At the PBEsol level, a Nb atom occupying a vanadium lattice site in VTi3C2P2 (space group P3m1) (1 in 4) shows a density of states within about 0.4 eV of the Fermi level of 0.448 states/eV per atom.
At the PBEsol level, a Hf atom occupying a Ru lattice site in L12 Ru3Nb (1 in 24) shows a density of states within about 0.4 eV of the Fermi level of 1.079 states/eV per atom.
At the optPBE-vdW level, PdCu2 (space group I4/mmm) shows a density of states within about 0.4 eV of the Fermi level of 0.298 states/eV per atom.
At the HSE06 level, a Li atom occupying a Ga lattice site in ordered SrGa0.5Al3.5 (space group P-4m2) (1 in 4) shows a density of states within about 0.4 eV of the Fermi level of 0.207 states/eV per atom.
According to optB86b-vdW, the (010) surface of Ba2PtSi (space group Amm2) (10.1 Å film) (remark: doubtful: it includes the strain energy of another functional's geometry) has a surface energy of 0.75 J/m2.
At the HISS level, the (110) facet of elpasolite CrNaRb2F6 (11.9 Å film) shows a net moment of 0.30 μB/atom.
At the HSE06 level, AgK4Cl5 (space group I4) shows an energy of formation of -1.77 eV/atom.
At the r2SCAN level, a neutral Al monovacancy (site 3 of 3) in Al3Ga3P4As2 (space group P3m1) (48-atom cell) (remark: doubtful: the moment doesn't fit the electron count, so bands are partly filled on this k-mesh) shows a net spin moment of the cell of 1.222 μB and a largest spin moment on one atom of 0.381 μB.
In experiments on FeBiO3 (R3c), the ordered moment is 4.11 μB (rhombohedrally distorted perovskite, single crystal, for Fe). At the vdW-DF-cx level, R-phase FeBiO3 shows a largest spin moment on one atom of 3.594 μB.
At the BEEF-vdW level, the (100) facet of Ga4Ca (space group I4/mmm) (8.6 Å film) (remark: doubtful: it includes the strain energy of another functional's geometry) shows a surface energy of 0.54 J/m2.
At the PBEsol level, a thin (110)-oriented layer of RuWTa4 (about 9 Å thick, with Co for the outermost Ru) (remark: doubtful) shows a density of states within about 0.2 eV of the Fermi level of 0.776 states/eV per atom.
According to PBEsol, a Fe atom occupying a Mn lattice site in Mn2Ti (space group Fd-3m) (1 in 16) has a substitution energy of 0.00 eV.